Calculated properties

Mg$_{10}$Ni$_3$O$_{16}$ in C2/m, No. 12 by r²SCAN+U -> modulus of elasticity in shear 104 GPa, Young's modulus E 253 GPa
Cs16W7O29 in P1 by r2SCAN meta-GGA -> theoretical energy gap 2.47 eV
ordered Mg$_{0.5}$Zn$_{0.5}$S in I$\bar{4}$2d, No. 122 by r2SCAN meta-GGA -> modulus of elasticity in shear 27 GPa, Young's modulus E 71 GPa
Ti$_3$O$_5$ in C2/m, No. 12 by r2SCAN meta-GGA -> ρ 4.28 g cm⁻³, E$_{compound}$ − E$_{competing}$ phases 4 meV/atom, density of states at the Fermi level 0.25 per eV per atom [experiment: density 4.24 g/cm³ (monoclinic, X-ray density)]
ordered Ba$_{0.5}$Sr$_{0.5}$O$_2$ in C2/m, No. 12 by HSE06 hybrid DFT -> theoretical energy gap 4.71 eV
LaSF in P63/mmc by HSE06 hybrid DFT -> theoretical energy gap 3.91 eV [experiment: LaSF (P4/nmm): optical gap 2.8 eV (at an unstated temperature)]
Mn3Co7Si2 in Immm, dilute Cu solute by r2SCAN meta-GGA -> ΔH$_{sol}$(Cu) 0.69 eV, ΔH$_{sol}$(Cu) at saturation 0.69 eV, misfit volume of Cu 1.1 Å^3, ΔH$_{sol}$(saturation) − ΔH$_{sol}$(elemental reference) 0.00 eV
Fe$_7$Be$_6$Al in P4/mmm, No. 123 by r2SCAN meta-GGA (remark: the magnetic order is undecided) -> net magnetization 0.18 μB/atom
Sb$_5$AsTe$_3$ in P3m1, No. 156 by r²SCAN+rVV10 -> K$_0$ 36 GPa
Rb$_{32}$AcTi$_7$O$_{31}$F(110) surface in P1, No. 1 by r2SCAN meta-GGA -> surface energy 0.33 J/m²
Fe$_2$MnSi(102) surface in P4$_2$/mmc, No. 131 by r2SCAN meta-GGA -> surface energy 1.70 J/m²
Mg2Ni2Ta2O9 in Pbcn, (102) surface by r²SCAN+U -> surface energy 1.45 J/m²